With r²SCAN, we obtain for MoPt2-type Pt2W a formation energy of -0.3 eV atom⁻¹.

With r²SCAN+rVV10, we obtain for ordered inverse spinel magnesium indate (P4122) a formation energy of -2.2 eV atom⁻¹.

Calculations on Mo5SrO8 (P21/c) with HSE06 yield a formation energy of -2.0 eV atom⁻¹.

With r²SCAN+rVV10, we obtain for 2H-niobium(IV) selenide (P63/mmc) a formation energy of -1.0 eV atom⁻¹.

With optB86b-vdW, we obtain for 3R-Ta2CS2 (R-3m) a formation energy of -1.0 eV atom⁻¹.

Calculations on PbNiB2O6 (R-3) with r²SCAN+U+rVV10 yield a formation energy of -1.9 eV atom⁻¹.

Calculations on Pt3Se4 (R-3m) with r²SCAN+D4 yield a formation energy of -0.4 eV atom⁻¹.

With r²SCAN, we obtain for GaTa4Si (I422) a formation energy of -0.5 eV atom⁻¹.

With r²SCAN+rVV10, we obtain for ZrSrTeO6 (P312) a formation energy of -2.6 eV atom⁻¹.

With r²SCAN, we obtain for Th2BiN2 (I4/mmm) a formation energy of -1.7 eV atom⁻¹.

With r²SCANh, we obtain for scandium chromite (Pnma) a formation energy of -3.2 eV atom⁻¹.

Calculations on aluminium orthophosphate (I-4) with r²SCAN yield a formation energy of -2.9 eV atom⁻¹. In the lab, AlPO4 (P3221) shows a formation enthalpy of -1734 kJ/mol (298.15 K, HF solution calorimetry of Juza et al.).

With HSE06, we obtain for Sr2ZnN2 (I4/mmm) a formation energy of -0.5 eV atom⁻¹.

With r²SCAN+rVV10, we obtain for AgCuAl2Te2Se2 (C2) a formation energy of -0.5 eV atom⁻¹.

With r²SCAN, we obtain for Ni7Co (Fm-3m) a formation energy of 0.0 eV atom⁻¹.

Calculations on TlBa2SbO6 (Fm-3m) with r²SCAN yield a formation energy of -2.1 eV atom⁻¹.